formula, symmetry, system, method, result, expt.
fcc NiH, -, -, GGA-PBEsol, a-axis length 3.670 Å; density ρ 8.020 g cm⁻³; ⟨d_NN⟩ 1.835 Å, "a = 3.725 Å (β, fcc)"
In₃N₂As, "P3m1, trigonal", -, GGA-PBEsol, a-axis length 3.715 Å; unit-cell edge length c 9.570 Å; density ρ 6.494 g cm⁻³; ⟨d_NN⟩ 2.234 Å, -
ordered ZnS₀.₅Te₀.₅, "R3m, rhombohedral", -0.5% uniaxial strain along [0001], GGA-PBEsol, a-axis length 4.049 Å; unit-cell edge length c 19.75 Å; density ρ 5.159 g cm⁻³; ⟨d_NN⟩ 2.395 Å; d_min(Zn–first shell) 2.301 Å; longest Zn bond length in the first coordination shell 2.619 Å, -
Nb₂C, "P-3m1, trigonal", at 3 GPa, GGA-PBEsol, a-axis length 3.097 Å; unit-cell edge length c 4.925 Å; density ρ 8.027 g cm⁻³; ⟨d_NN⟩ 2.174 Å; d_min(Nb–first shell) 2.174 Å; longest Nb bond length in the first coordination shell 2.174 Å, "Nb2C (Mo2C type, P-3m1) at ambient pressure: density 7.85 g/cm³ (x-ray); Nb2C (Mo2C type, pseudohexagonal, P-3m1) at ambient pressure: a = 3.128, c = 4.974 Å"
vacancy-ordered double perovskite SnRb₂Cl₆, "Fm-3m, cubic", at 1.5 GPa, r2SCAN meta-GGA, a-axis length 9.897 Å; density ρ 3.442 g cm⁻³; ⟨d_NN⟩ 2.672 Å; d_min(Rb–first shell) 3.499 Å; longest Rb bond length in the first coordination shell 3.499 Å; relative change in volume ΔV/V_0 -7.444 %, SnRb2Cl6 (Fm-3m) at ambient pressure: a = 10.14 Å (powder X-ray diffraction)
γ-AlTi, -, at 6 GPa, GGA-PBEsol, a-axis length 2.756 Å; unit-cell edge length c 3.969 Å; density ρ 4.123 g cm⁻³; ⟨d_NN⟩ 2.756 Å; d_min(Al–first shell) 2.756 Å; longest Al bond length in the first coordination shell 2.781 Å, "AlTi (tetragonal P4/mmm): a = 2.826, c = 4.074 Å (phase in multiphase Dy-doped Ti-Al alloy, XRD Rietveld refinement); AlTi (γ, P4/mmm) at ambient pressure: density 3.7 g/cm³"
NaCl-type CaS, -, at 4 GPa, GGA-PBEsol, a-axis length 5.525 Å; density ρ 2.841 g cm⁻³; ⟨d_NN⟩ 2.762 Å; d_min(Ca–first shell) 2.762 Å; longest Ca bond length in the first coordination shell 2.762 Å; relative change in volume ΔV/V_0 -5.584 %, "CaS (Fm-3m) at ambient pressure: a = 5.697 Å; CaS (rock salt, Fm-3m) at ambient pressure: density 2.602 g/cm³ (298 K, X-ray density)"
MgCNi₃, "Pm-3m, cubic", at 12 GPa, GGA-PBEsol, a-axis length 3.703 Å; density ρ 6.944 g cm⁻³; ⟨d_NN⟩ 2.005 Å; d_min(Mg–first shell) 2.619 Å; longest Mg bond length in the first coordination shell 2.619 Å; relative change in volume ΔV/V_0 -5.361 %, "MgCNi3 (cubic antiperovskite, Pm-3m) at ambient pressure: a = 3.806 Å (powder)"
CuAu-ordered GaP₀.₅As₀.₅, -, -, GGA-PBEsol, a-axis length 3.922 Å; unit-cell edge length c 5.549 Å; density ρ 4.773 g cm⁻³; ⟨d_NN⟩ 2.388 Å; d_min(As–first shell) 2.432 Å; longest As bond length in the first coordination shell 2.432 Å, -
ordered In₀.₅Ga₀.₅N, "P-4m2, tetragonal", -, GGA-PBEsol, a-axis length 3.337 Å; unit-cell edge length c 4.784 Å; density ρ 6.628 g cm⁻³; ⟨d_NN⟩ 2.014 Å, -
BiTlS₂, "R-3m, rhombohedral", -, GGA-PBEsol, a-axis length 4.085 Å; unit-cell edge length c 21.71 Å; density ρ 7.583 g cm⁻³; ⟨d_NN⟩ 2.904 Å; d_min(Bi–first shell) 2.830 Å; longest Bi bond length in the first coordination shell 2.830 Å, "a = 4.15 Å (rhombohedral, hexagonal axes)"
LaB₆, "Pm-3m, cubic", at 10 GPa, GGA-PBEsol, a-axis length 4.061 Å; density ρ 5.053 g cm⁻³; ⟨d_NN⟩ 1.812 Å; d_min(B–first shell) 1.616 Å; longest B bond length in the first coordination shell 1.729 Å; relative change in volume ΔV/V_0 -4.933 %, "LaB6 (Pm-3m) at ambient pressure: a = 4.145 Å, density 4.715 g/cm³ (calculated from lattice constant, X-ray density)"
In2AlN3, I-4m2, +1.2% uniaxial strain along [001], GGA-PBEsol, a-axis length 3.356 Å; unit-cell edge length c 14.57 Å; density ρ 6.046 g cm⁻³; ⟨d_NN⟩ 2.038 Å; d_min(N–first shell) 1.936 Å; longest N bond length in the first coordination shell 2.152 Å, -
zinc-blende HgSe, "F-43m, cubic", at 2 GPa, r2SCAN meta-GGA, a-axis length 6.118 Å; density ρ 8.109 g cm⁻³; ⟨d_NN⟩ 2.649 Å; d_min(Hg–first shell) 2.649 Å; longest Hg bond length in the first coordination shell 2.649 Å; relative change in volume ΔV/V_0 -3.590 %, "HgSe (F-43m) at ambient pressure: a = 6.08 Å; HgSe (tiemannite, F-43m) at ambient pressure: density 8.266 g/cm³"
2H-MoSSe, P63mc, +2% biaxial strain in the (0001) plane, rev-vdW-DF2, a-axis length 3.298 Å; unit-cell edge length c 12.53 Å; density ρ 5.821 g cm⁻³; ⟨d_NN⟩ 2.470 Å; d_min(Se–first shell) 2.548 Å; longest Se bond length in the first coordination shell 2.548 Å, -
rock-salt MgSe, -, -, GGA-PBEsol, a-axis length 5.444 Å; density ρ 4.251 g cm⁻³; ⟨d_NN⟩ 2.722 Å, "a = 5.462 Å (rock salt), density 4.2 g/cm³ (rock salt)"